{"formula": "Hg2BiBr", "sg": "P3m1, no. 156", "xc": "PBE", "density [g/cm³]": 8.284, "mean distance to the nearest neighbour [Å]": 2.914, "lattice constant a [Å]": 4.512, "lattice constant c [Å]": 7.844, "mean distance from the Bi site to its 6 nearest neighbours [Å]": 3.062}
{"formula": "B-type yttria", "xc": "PBEsol", "density [g/cm³]": 5.563, "mean distance to the nearest neighbour [Å]": 2.221, "lattice constant a [Å]": 13.83, "lattice constant b [Å]": 3.471, "lattice constant c [Å]": 8.558, "β of the conventional cell [°]": 100.2, "measured": "density = 5.43 g/cm³ (monoclinic), a = 13.892, b = 3.494, c = 8.614 Å (synchrotron powder XRD, on the paper's own axes)"}
{"formula": "monoclinic Cr3Se4", "sg": "C2/m, no. 12", "xc": "PBE", "density [g/cm³]": 5.600, "mean distance to the nearest neighbour [Å]": 2.547, "lattice constant a [Å]": 13.32, "lattice constant b [Å]": 3.672, "lattice constant c [Å]": 6.432, "β of the conventional cell [°]": 117.2, "measured": "density = 5.818 g/cm³ (monoclinic, NiAs-related, X-ray density, X-ray diffraction), b = 3.607 Å (diffraction, on the paper's own axes)"}
{"formula": "Ba2AlTaO6", "sg": "P4/mmm", "xc": "PBE", "density [g/cm³]": 7.260, "mean distance to the nearest neighbour [Å]": 2.151, "lattice constant a [Å]": 4.037, "lattice constant c [Å]": 8.118, "mean distance from the Al site to its 6 nearest neighbours [Å]": 2.036}
{"formula": "GeTe (germanium monotelluride)", "sg": "P63/mmc, no. 194", "xc": "PBEsol", "density [g/cm³]": 6.387, "mean distance to the nearest neighbour [Å]": 2.967, "lattice constant a [Å]": 4.088, "lattice constant c [Å]": 7.193, "shortest distance from Ge to another atom [Å]": 2.967, "measured": "GeTe (R3m): density = 6.14 g/cm³"}
{"formula": "NbW", "sg": "Pm-3m, no. 221", "xc": "PBEsol", "density [g/cm³]": 13.94, "mean distance to the nearest neighbour [Å]": 2.777, "lattice constant a [Å]": 3.207, "shortest distance from W to another atom [Å]": 2.777}
{"formula": "gamma-Si3N4", "sg": "Fd-3m", "case": "+2.4% biaxial strain in the (001) plane", "xc": "PBEsol", "density [g/cm³]": 3.890, "mean distance to the nearest neighbour [Å]": 1.817, "shortest distance from N to its first shell of neighbours [Å]": 1.798, "longest distance from N to its first shell of neighbours [Å]": 1.917, "strain normal to the (001) plane [%]": -1.716, "measured": "unstrained Si3N4 (γ, Fd-3m): density = 3.93 g/cm³ (structural data)"}
{"formula": "ordered Hf0.25Ti0.75Se2", "sg": "Cm, no. 8", "xc": "PBEsol", "density [g/cm³]": 5.828, "mean distance to the nearest neighbour [Å]": 2.467, "lattice constant a [Å]": 11.59, "lattice constant b [Å]": 5.092, "lattice constant c [Å]": 10.23, "β of the conventional cell [°]": 115.8}
{"formula": "ordered In0.5Al0.5N", "sg": "P3m1, no. 156", "xc": "PBEsol", "density [g/cm³]": 5.463, "mean distance to the nearest neighbour [Å]": 1.953, "lattice constant a [Å]": 3.307, "lattice constant c [Å]": 5.449, "mean distance from the Al site to its 4 nearest neighbours [Å]": 1.956}
{"formula": "NaBBr4", "sg": "Cmcm, no. 63", "xc": "PBEsol", "density [g/cm³]": 3.244, "mean distance to the nearest neighbour [Å]": 2.180, "lattice constant a [Å]": 9.620, "lattice constant b [Å]": 7.368, "lattice constant c [Å]": 10.21, "mean distance from the Br site to its first shell of neighbours [Å]": 2.021}
{"formula": "hcp aluminum", "sg": "P63/mmc, no. 194", "xc": "PBE", "density [g/cm³]": 2.695, "mean distance to the nearest neighbour [Å]": 2.839, "lattice constant a [Å]": 2.839, "lattice constant c [Å]": 4.764, "mean distance from the Al site to its 12 nearest neighbours [Å]": 2.865, "measured": "Al (fcc, Fm-3m): density = 2.7 g/cm³"}
{"formula": "Al3P5N8", "sg": "Pmm2, no. 25", "xc": "rev-vdW-DF2", "density [g/cm³]": 3.015, "mean distance to the nearest neighbour [Å]": 1.744, "lattice constant a [Å]": 3.417, "lattice constant b [Å]": 5.898, "lattice constant c [Å]": 9.506, "mean distance from the P site to its 3 nearest neighbours [Å]": 1.760}
{"formula": "AlPd6Au", "sg": "P4/mmm, no. 123", "xc": "PBEsol", "density [g/cm³]": 12.17, "mean distance to the nearest neighbour [Å]": 2.710, "lattice constant a [Å]": 3.916, "lattice constant c [Å]": 7.677, "mean distance from the Al site to its 12 nearest neighbours [Å]": 2.716}
{"formula": "HfSnO4", "sg": "P21/m", "case": "P21/m order with 60% unlike pairs", "xc": "LDA", "density [g/cm³]": 8.902, "mean distance to the nearest neighbour [Å]": 2.027, "lattice constant a [Å]": 5.935, "lattice constant b [Å]": 3.409, "lattice constant c [Å]": 7.113, "β of the conventional cell [°]": 110.5}
{"formula": "Li4CaCdSi2", "sg": "R-3m", "xc": "PBE", "density [g/cm³]": 2.836, "mean distance to the nearest neighbour [Å]": 2.714, "lattice constant a [Å]": 4.573, "lattice constant c [Å]": 22.93, "mean distance from the Si site to its 14 nearest neighbours [Å]": 3.014}
{"formula": "ordered GaTe0.25Se0.5S0.25", "sg": "R3m, no. 160", "xc": "PBE+D3(BJ)", "density [g/cm³]": 4.989, "mean distance to the nearest neighbour [Å]": 2.466, "lattice constant a [Å]": 3.810, "lattice constant c [Å]": 47.37, "mean distance from the Ga site to its 4 nearest neighbours [Å]": 2.484}
{"formula": "ordered Ca0.5Sr0.5F2", "sg": "P4/nmm, no. 129", "xc": "PBE+D3(BJ)", "density [g/cm³]": 3.476, "mean distance to the nearest neighbour [Å]": 2.276, "lattice constant a [Å]": 4.569, "lattice constant c [Å]": 9.323, "mean distance from the Sr site to its 5 nearest neighbours [Å]": 2.322}
{"formula": "InVO4 (indium vanadate)", "sg": "Cmmm, no. 65", "xc": "PBE", "density [g/cm³]": 5.488, "mean distance to the nearest neighbour [Å]": 1.922, "lattice constant a [Å]": 6.645, "lattice constant b [Å]": 6.928, "lattice constant c [Å]": 3.020, "mean distance from the In site to its 6 nearest neighbours [Å]": 2.157, "measured": "InVO4 (phase not stated): density = 4.61 g/cm³ (crystalline phase)"}
{"formula": "AgCd2GaO4", "sg": "P2/m", "xc": "PBEsol", "density [g/cm³]": 7.871, "mean distance to the nearest neighbour [Å]": 2.144, "lattice constant a [Å]": 5.635, "lattice constant b [Å]": 3.085, "lattice constant c [Å]": 5.693, "β of the conventional cell [°]": 96.14}
{"formula": "Bi2YScO6", "sg": "P3m1, no. 156", "xc": "PBE", "density [g/cm³]": 7.575, "mean distance to the nearest neighbour [Å]": 2.278, "lattice constant a [Å]": 3.695, "lattice constant c [Å]": 12.01, "mean distance from the Bi site to its 7 nearest neighbours [Å]": 2.474}
{"formula": "Fe (iron)", "sg": "Im-3m, no. 229", "xc": "LDA", "density [g/cm³]": 8.930, "mean distance to the nearest neighbour [Å]": 2.380, "lattice constant a [Å]": 2.749, "mean distance from the Fe site to its 8 nearest neighbours [Å]": 2.380, "measured": "density = 7.84 g/cm³ (Fe I), a = 2.87 Å (298 K)"}
{"formula": "CoSbS2Te2", "sg": "P-6m2, no. 187", "xc": "PBEsol", "density [g/cm³]": 6.521, "mean distance to the nearest neighbour [Å]": 2.681, "lattice constant a [Å]": 3.400, "lattice constant c [Å]": 12.72, "mean distance from the Co site to its 6 nearest neighbours [Å]": 2.274}
{"formula": "ZnSnS2", "sg": "P4mm", "xc": "rev-vdW-DF2", "density [g/cm³]": 4.585, "mean distance to the nearest neighbour [Å]": 2.509, "lattice constant a [Å]": 4.819, "mean distance from the Zn site to its 4 nearest neighbours [Å]": 2.414}
{"formula": "TiPtSi", "sg": "Pnma, no. 62", "xc": "PBEsol", "density [g/cm³]": 10.32, "mean distance to the nearest neighbour [Å]": 2.463, "lattice constant a [Å]": 6.301, "lattice constant b [Å]": 3.780, "lattice constant c [Å]": 7.327, "mean distance from the Pt site to its 4 nearest neighbours [Å]": 2.430, "measured": "a = 6.336, b = 3.802, c = 7.337 Å (powder XRD, on the paper's own axes)"}
{"formula": "CdNiS2", "sg": "Fd-3m, no. 227", "xc": "LDA", "density [g/cm³]": 6.350, "mean distance to the nearest neighbour [Å]": 2.418, "lattice constant a [Å]": 9.947, "mean distance from the Cd site to its 6 nearest neighbours [Å]": 2.655}
{"formula": "Fe5Co3Pd2", "sg": "P4/mmm", "xc": "LDA", "density [g/cm³]": 9.694, "mean distance to the nearest neighbour [Å]": 2.436, "lattice constant a [Å]": 2.663, "lattice constant c [Å]": 16.16, "mean distance from the Pd site to its 14 nearest neighbours [Å]": 2.735}
{"formula": "NbFe3", "sg": "Fm-3m, no. 225", "xc": "PBEsol", "density [g/cm³]": 8.717, "mean distance to the nearest neighbour [Å]": 2.526, "lattice constant a [Å]": 5.833, "mean distance from the Fe site to its 8 nearest neighbours [Å]": 2.526}
{"formula": "GaTiO3", "sg": "Pm-3m, no. 221", "xc": "PBE", "density [g/cm³]": 4.724, "mean distance to the nearest neighbour [Å]": 2.098, "lattice constant a [Å]": 3.875, "mean distance from the Ga site to its 12 nearest neighbours [Å]": 2.740}
{"formula": "Cd4BeZnSe2Te4", "sg": "P3m1, no. 156", "xc": "PBEsol", "density [g/cm³]": 5.698, "mean distance to the nearest neighbour [Å]": 2.587, "lattice constant a [Å]": 4.330, "lattice constant c [Å]": 21.40, "mean distance from the Be site to its 4 nearest neighbours [Å]": 2.464}
{"formula": "wurtzite manganese monoxide", "case": "collinear AFM, moments changing sign from one (11-20) plane to the next", "xc": "PBEsol", "density [g/cm³]": 4.892, "mean distance to the nearest neighbour [Å]": 1.980, "measured": "MnO (Fm-3m): density = 5.39 g/cm³ (single crystal, 298 K)"}
{"formula": "CuPt-ordered GaAs0.5Sb0.5", "sg": "R3m, no. 160", "xc": "PBE", "remark": "doubtful", "density [g/cm³]": 5.218}
{"formula": "ScYAl2O6", "sg": "P-3m1", "xc": "PBE", "density [g/cm³]": 4.170, "mean distance to the nearest neighbour [Å]": 1.937, "lattice constant a [Å]": 3.359, "lattice constant c [Å]": 11.56, "mean distance from the Y site to its 6 nearest neighbours [Å]": 2.237}